Formula  Space group  Case  Theory  Remark  Result  experimental value
MnFe3Co2  No. 164  -  r2SCAN  -  volume per atom 12 Å3/atom  -
Cs2RhF5  No. 123  -  r2SCAN+rVV10  -  volume per atom 21 Å3/atom  -
Sb2O3  No. 217  -  PBE  -  volume per atom 32 Å3/atom  Sb2O3 (Fd-3m): volume 17.17 Å³/atom (diffraction)
CsCrO3Br  No. 12  -  r2SCAN+U  -  calculated direct gap E_g^dir 3.12 eV  -
Gd3CuSi3  Imm2  -  r2SCAN  -  formation enthalpy -0.8 eV per atom  -
Zr2Rh2In  No. 127  -  PBE  -  formation enthalpy -0.7 eV per atom  -
Hg2S2O6  No. 148  -  HSE06  -  calculated band-gap energy 3.4 eV  -
Ru2ZrSi  No. 225  -  r2SCAN  -  volume per atom 15 Å3/atom  -
PbFeSbBr7  No. 2  -  r2SCAN+rVV10  -  calculated band-gap energy 0.8 eV  -
AgAu2I3  No. 36  -  r2SCAN+rVV10  -  magnetization M 0.0 μB per atom  -
CaCu3(OH)6Cl2  No. 5  -  r2SCAN+rVV10  the magnetic order is undecided  magnetization M 0.0 μB per atom  -
Ba2SrV2O8  No. 166  compare: mixture  LDA  -  V_0 (LDA) 14.46 Å3/atom; E_form calculated within the LDA -3.172 eV per atom  -